Q: What does SCAN+rVV10 give for Sn2TiSe6 (P-31m, No. 162)?
A: The volume is 25.3 Å³/atom.

Q: What does revTPSS give for Ga2B3NSb4 (R3m, No. 160) (remark: doubtful: it includes the strain energy of another functional's geometry)?
A: The formation energy is 0.55 eV/atom.

Task: estimate the r²SCAN result for TaRh2 (Pnma, No. 62).
Answer: density of states within about 0.4 eV of the Fermi level 0.572 states/eV per atom

Task: estimate the PBEsol result for Al4PAsSb2 (Cm, No. 8) (uniaxial strain ∥ [001]: -3%).
Answer: volume 24.9 Å³/atom

Q: What does PET-OMAD-S+D3(BJ) (machine-learned potential) give for Sr2GaP2O8F2 (P21/c) (+0.75% biaxial strain in the (001) plane)?
A: The lowest optical phonon at the zone centre (negative if imaginary) is 62.81 cm⁻¹.

Task: estimate the HISS result for HfMnAu6 (C2/m, No. 12) (uniaxial strain ∥ [010]: +1.2%).
Answer: calculated band gap 0.00 eV

Q: What does rSCAN give for TaCu4Al3 (P4/mmm, No. 123) (remark: doubtful: it includes the strain energy of another functional's geometry)?
A: The formation energy is -0.16 eV/atom.

Q: What does BEEF-vdW give for Hg2MgTe3 (P-3m1, No. 164)?
A: The density of states within about 0.2 eV of the Fermi level is 0.652 states/eV per atom.

Task: estimate the sX-LDA result for BeZnSi2P4 (Aem2, No. 39) (remark: doubtful: it includes the strain energy of another functional's geometry).
Answer: energy relative to the I-4 order 43.03 meV/atom

Task: estimate the HSE06 result for Ba2Ca2SbBiSe (I4mm, No. 107).
Answer: lattice constant a 5.388 Å, lattice constant c 18.20 Å, density 4.806 g/cm³ and mean distance to the nearest neighbour 3.085 Å

Task: estimate the rev-vdW-DF2 result for ZrS3 (P21/m, No. 11) ([001]–[010] shear strain: +4.5%).
Answer: hole mass (harmonic mean over directions) 0.720 m_e, energy relative to the unstrained cell 2.608 meV/atom and shear stress 0.873 GPa
In experiments on unstrained ZrS3 (P21/m), the hole mass is 0.87 m_e (along b, nano-ARPES).

Q: What does PBEsol+DMFT give for Cr2Ir3Cu (P4/mmm, No. 123)?
A: The largest lasting moment of a d shell in the paramagnet is 0.397 μB, the largest instantaneous moment of a d shell is 2.053 μB and the mass enhancement of the quasiparticles is 1.241.

Q: What does PET-OMat-S (machine-learned potential) give for YHfN2 (R-3m)?
A: The lowest optical phonon at the zone centre (negative if imaginary) is 131.9 cm⁻¹.

Task: estimate the r²SCAN result for Co6Cu2FeNi (Amm2).
Answer: calculated band gap 0.00 eV

Q: What does M06-SX give for TiBrI2 (Ama2, No. 40) (uniaxial strain ∥ [010]: +1%)?
A: The largest spin moment on one atom is 0.954 μB.

Task: estimate the MS-PBEl result for Cu3Al (P63/mmc).
Answer: density of states within about 0.2 eV of the Fermi level 0.312 states/eV per atom

Q: What does MACE-MPA-0 (machine-learned potential) give for PtNi2 (P-3m1)?
A: The volume is 12.9 Å³/atom.

Q: What does r²SCAN give for ZrRh8 (I4/mmm, No. 139)?
A: The density of states within about 0.2 eV of the Fermi level is 1.274 states/eV per atom.

Task: estimate the HSE06+D3(BJ) result for ZrMo2Se8 (P-3m1, No. 164).
Answer: calculated smallest direct gap 0.576 eV

Task: estimate the HSE06 result for ZrNi4Sb (F-43m, No. 216) (+2.4% biaxial strain parallel to (001), zero out-of-plane strain).
Answer: net magnetic moment 0.20 μB/atom

Q: What does PBEsol give for Ba3Fe2PbO9 (P-3m1, No. 164) (remark: not the ground state)?
A: The density of states within about 0.4 eV of the Fermi level is 0.287 states/eV per atom, the spin polarisation near the Fermi level is -26.69 % and the largest spin moment on one atom is 2.811 μB.

Task: estimate the vdW-DF2 result for CdZrO3 (Pnma, No. 62) (at p = 10 GPa).
Answer: calculated smallest direct gap 2.568 eV

Q: What does HSE06 give for CsCoBr3 (P63/mmc, No. 194)?
A: The net magnetic moment is 0.60 μB/atom.

Q: What does PBEsol give for UAgSn (P63/mmc, No. 194)?
A: The lowest optical phonon at the zone centre (negative if imaginary) is -37.19 cm⁻¹.